First-principles data

HSE06 hybrid DFT predicts that an isolated sheet of MgSnS2 (remark: doubtful) has an E_vac − E_VBM of 6.69 eV.
DFT (PBE) gives MgZn5O6 (space group Cm, No. 8) (under biaxial strain of +1.6% in the (001) plane) an effective mass of electrons of 0.18 m₀.
DFT-LDA predicts that SrZnF4 (space group P4/mmm) (remark: doubtful) has a harmonic mean of the directional hole effective masses of 1.790 m₀.
HSE06 hybrid DFT predicts that Nb3VSe8 (space group P3m1, No. 156) ([0001]–[1-100] shear strain: +3.38%) has a calculated band gap of 0.00 eV.
r²SCAN+rVV10 gives Li2CaGeO4 (space group I-42m, No. 121) (under biaxial strain of -0.5% in the (001) plane) an atomic volume of 10.7 Å3/atom. Experimentally, unstrained Li2CaGeO4 (I-42m) has a volume of 10.89 Å³/atom (diffraction).
MS2 predicts that HfSiO4 (space group P321, No. 150) (remark: doubtful: it includes the strain energy of another functional's geometry) has a formation enthalpy of -2.86 eV atom⁻¹. As measured, HfSiO4 (I41/amd) has a formation enthalpy of -2050 kJ/mol (powder, 298 K, drop solution calorimetry).
MACE-MPA-0 (machine-learned potential) gives Fe3N (space group P6_322, No. 182) (under biaxial strain of +1% in the (11-20) plane) an atomic volume of 10.4 Å3/atom. As measured, unstrained Fe3N (P6322) has a volume of 10.58 Å³/atom (diffraction).
HSE06@PBE predicts that fergusonite LuTaO4 (space group C2/c, No. 15) has a calculated minimum direct energy gap of 6.171 eV.
HSE06@PBE predicts that a sheet of GaS (+0.8% uniaxial strain in its plane, at right angles to a shortest lattice vector) has a calculated minimum direct energy gap of 3.335 eV.
DFT-LDA gives PtNi6 (space group C2/m) (spins ferromagnetic) a density of electronic states g(E) within roughly 0.4 eV on either side of the Fermi level of 1.579 states/eV per atom, a spin polarization ratio near the Fermi energy of -50.27 % and a maximum site-projected spin moment of 0.619 Bohr magnetons.
DFT (PBEsol) predicts that HfGeSi4N8 (space group Pm, No. 6) has an effective mass of electrons of 0.91 m₀.
DFT (PBE) predicts that Zr2V3Ni (space group R-3m, No. 166) has a density of electronic states g(E) within roughly 0.2 eV on either side of the Fermi level of 1.139 states/eV per atom.
PBE+D3(BJ) gives ordered Cd0.2Zn0.8O (space group R3m, No. 160) (remark: doubtful: it includes the strain energy of another functional's geometry) a formation enthalpy of -1.32 eV atom⁻¹.
DFT (PBE) gives Bi3SbPO4Cl (space group Cm) (-1.2% biaxial strain in the (001) plane) a length of lattice vector a of 12.52 angstrom, a lattice constant b of 3.808 angstrom, a c of 8.105 angstrom, a density of 7.736 g/cm^3, an average nearest-neighbor distance of 2.345 angstrom and a shortest center-to-vertex distance in the Bi coordination polyhedron of 2.188 angstrom.
DFT (PBEsol) gives ordered Sc0.5Ga0.5N (space group P4/mmm, No. 123) (at 6 GPa) a lowest zone-center optical phonon frequency (negative if imaginary) of 141.2 cm^-1.
DFT (PBEsol) gives In2AlN2Sb (space group Imm2, No. 44) an atomic volume of 18.8 Å3/atom.